Computed values

DFT (PBEsol) predicts that ScBi2SbS6 in P1 has a direction-averaged optical dielectric constant of 11.30 and a static refractive index n(0) averaged over directions of 3.362.
DFT (PBEsol) gives K2CaIBr3 in Cm a direction-averaged optical dielectric constant of 3.157 and a static refractive index n(0) averaged over directions of 1.777.
DFT (PBEsol) predicts that BaSrCdSb2 in Cm (remark: doubtful) has a direction-averaged optical dielectric constant of 12.36 and a static refractive index n(0) averaged over directions of 3.515.
Measurements on CdF2 (Fm-3m) find a refractive index of 1.5726 (at 632.8 nm). Measurements on CdF2 (fluorite, Fm-3m) find an electronic permittivity of 2.4. r2SCAN meta-GGA gives CdF2 (cadmium fluoride) in P4_2/mnm a direction-averaged optical dielectric constant of 2.421, a static refractive index n(0) averaged over directions of 1.556 and a birefringence Δn (ne − no) of 0.040.
DFT (PBEsol) predicts that Sc4GaAlN6 in Amm2 (remark: doubtful) has a direction-averaged optical dielectric constant of 11.09 and a static refractive index n(0) averaged over directions of 3.330.
r²SCAN+D3(BJ)-ATM predicts that K3BAs2 in C2/c has a direction-averaged optical dielectric constant of 4.335 and a static refractive index n(0) averaged over directions of 2.082.
In experiments on ZnSiAs2 (I-42d), the electronic permittivity is 10.475 (along c). In experiments on ZnSiAs2 (chalcopyrite, I-42d), the refractive index is 3.19 (at 10600 nm). r²SCAN+D3(BJ) predicts that ZnSiAs2 (zinc silicon arsenide) in Pna2_1 has a direction-averaged optical dielectric constant of 10.66 and a static refractive index n(0) averaged over directions of 3.265.
DFT (PBEsol) gives Sr2Ca2SbBiO in I4mm (uniaxial strain ∥ [001]: +1%) (remark: doubtful) a direction-averaged optical dielectric constant of 9.568 and a static refractive index n(0) averaged over directions of 3.093.
r2SCAN meta-GGA predicts that BeMg3SeTe3 in Cm has a direction-averaged optical dielectric constant of 5.301 and a static refractive index n(0) averaged over directions of 2.302.
DFT (PBEsol) predicts that NaIH6 in R-3m has a direction-averaged optical dielectric constant of 5.290 and a static refractive index n(0) averaged over directions of 2.300.
SG4 predicts that Cs2ThPbSeS3 in Pm has a direction-averaged optical dielectric constant of 5.738 and a static refractive index n(0) averaged over directions of 2.395.
AK13 gives Ga4AlP2As3 in R3m a direction-averaged optical dielectric constant of 8.867 and a static refractive index n(0) averaged over directions of 2.978.
r2SCAN meta-GGA gives Cs2RbBi3Te2SSe3 in P1 a direction-averaged optical dielectric constant of 8.469 and a static refractive index n(0) averaged over directions of 2.910.
DFT (PBEsol) gives CsRbBr2 in P-6m2 (superlattice with 3/3 periodicity) a direction-averaged optical dielectric constant of 2.648, a static refractive index n(0) averaged over directions of 1.627 and a birefringence Δn (ne − no) of 0.040.
DFT (PBEsol) predicts that HgMg3Te4 in Amm2 (uniaxial strain ∥ [001]: +1%) (remark: doubtful) has a direction-averaged optical dielectric constant of 7.350 and a static refractive index n(0) averaged over directions of 2.711.
r2SCAN meta-GGA gives Sr3Y4O9 in R3 a direction-averaged optical dielectric constant of 3.641, a static refractive index n(0) averaged over directions of 1.908 and a birefringence Δn (ne − no) of 0.015.
r2SCAN meta-GGA gives CaZrGeO5 in C2/c (+1.6% biaxial strain in the (001) plane, other dimensions held) a direction-averaged optical dielectric constant of 3.600 and a static refractive index n(0) averaged over directions of 1.897.
DFT (PBEsol) predicts that CaAl4As4Se in R3m (remark: doubtful) has a direction-averaged optical dielectric constant of 8.747 and a static refractive index n(0) averaged over directions of 2.958.
DFT (PBEsol) gives KAuICl in Cm a direction-averaged optical dielectric constant of 2.687 and a static refractive index n(0) averaged over directions of 1.639.
r2SCAN meta-GGA gives Na2TeBr3Cl3 in Cm a direction-averaged optical dielectric constant of 3.485 and a static refractive index n(0) averaged over directions of 1.867.
r2SCAN meta-GGA gives RbCsAgAu3P2 in Cm (remark: doubtful) a direction-averaged optical dielectric constant of 7.810 and a static refractive index n(0) averaged over directions of 2.795.
r2SCAN meta-GGA gives Ca2HgZnTe4 in R3m (remark: doubtful) a direction-averaged optical dielectric constant of 6.610 and a static refractive index n(0) averaged over directions of 2.571.
r2SCAN meta-GGA predicts that K2SeO3 in P-3m1 has a direction-averaged optical dielectric constant of 2.505, a static refractive index n(0) averaged over directions of 1.583 and a birefringence Δn (ne − no) of -0.054.
DFT (PBEsol) predicts that Ga4AlAs5 in I-4 (remark: doubtful) has a direction-averaged optical dielectric constant of 12.85 and a static refractive index n(0) averaged over directions of 3.585.